DFT results

orthorhombic lutetium tungsten oxide (Lu2W3O12) (Pba2) by r2SCANh -> theoretical band gap 5.58 eV
monoclinic SrGe5(P2Se6)3 (Pc) by HSE -> theoretical band gap 2.37 eV
triclinic Ca3Al2TiSi3O13F2 (P-1) by HSE -> theoretical band gap 4.93 eV
KNaMg2H2F4 (P4/mmm) by HSE -> theoretical band gap 6.17 eV
orthorhombic KBeP3O9 (P212121) by HSE -> theoretical band gap 7.65 eV
Sc6WO12 (R-3) by HSE -> theoretical band gap 4.79 eV
triclinic thallium scandium titanium oxide (TlScTi7O16) (P1) by r2SCANh -> theoretical band gap 4.42 eV
cubic scandium carbide (Sc4C3) (I-43d) by HSE -> theoretical band gap 1.03 eV
monoclinic BaLaThCu3Bi4 (Cc) by HSE -> theoretical band gap 0.65 eV
Al6Sb4Te3 (R3) by HSE -> theoretical band gap 1.72 eV
ScAu3 (I4/mmm) by r²SCAN -> theoretical band gap 0.00 eV
rhombohedral calcium yttrium phosphide (CaYP2) (R-3m) by r²SCAN -> theoretical band gap 0.00 eV
orthorhombic lutetium yttrium magnesium sulfide (LuYMgS4) (Imma) by r²SCAN -> theoretical band gap 2.29 eV
tetragonal KSr2Hg2V3O12 (I41/acd) by HSE -> theoretical band gap 3.55 eV
monoclinic indium tin tantalum oxide (In2SnTa2O6) (C2/m) by HSE -> theoretical band gap 0.00 eV
Ba7SrCaSi12O15(CN2)6N8 (P1) by PBE0 -> theoretical band gap 5.60 eV
ScTaO4 (C2/m) by r2SCAN0 -> theoretical band gap 6.45 eV
orthorhombic zinc gallium aluminum oxide (ZnGaAlO4) (Imma) by DD-r2SCANH with spin-orbit coupling -> theoretical band gap 6.59 eV
rhombohedral Mg2SiO4 (R-3) by HSE -> theoretical band gap 6.07 eV; vs measured: Mg2SiO4 (forsterite, Pnma): band gap 8.7 eV (300 K, normal-incidence specular reflectance)
tetragonal Ag2BiNi2(AsO4)3 (I41/acd) by r2SCAN+U -> theoretical band gap 2.48 eV
orthorhombic (BF3)(PF3) (P212121) by HSE -> theoretical band gap 7.63 eV
tetragonal magnesium cadmium manganese oxide (Mg14CdMnO16) (P4/mmm) by r2SCAN+U -> theoretical band gap 2.81 eV
tetragonal Mg3GeSe4 (P4/nmm) by HSE -> theoretical band gap 0.88 eV
orthorhombic RbErSbF7 (Cmcm) by HSE (remark: 4f levels left out) -> theoretical band gap 5.95 eV
monoclinic InGaO3 (C2/m) by HSE -> theoretical band gap 3.42 eV; vs measured: band gap 3.3 eV (β-Ga2O3 type, approximate)
trigonal magnesium beryllium tantalum oxide (Mg2BeTa6O11) (P3m1) by HSE -> theoretical band gap 1.38 eV
hexagonal SbAs (P63mc) by HSE -> theoretical band gap 1.86 eV; vs measured: SbAs (R3m): band gap 0 eV (metallic, no gap)
rhombohedral SiBCP (R3m) by HSE -> theoretical band gap 1.47 eV
MgZnAsBr (P-3m1) by HSE -> theoretical band gap 1.53 eV
Ca3Al2Ge3O12 (Ia-3d) by HSE -> theoretical band gap 5.68 eV; vs measured: optical gap 6.0 eV (garnet, approximate, absorption edge near 210 nm, diffuse reflectance)
η-AlF3 by HSE -> theoretical band gap 10.37 eV; vs measured: AlF3 (R-3c): band gap 11.0 eV (approximate value)
rhombohedral MnAl3Sb3Se (R3m) by HSE -> theoretical band gap 1.67 eV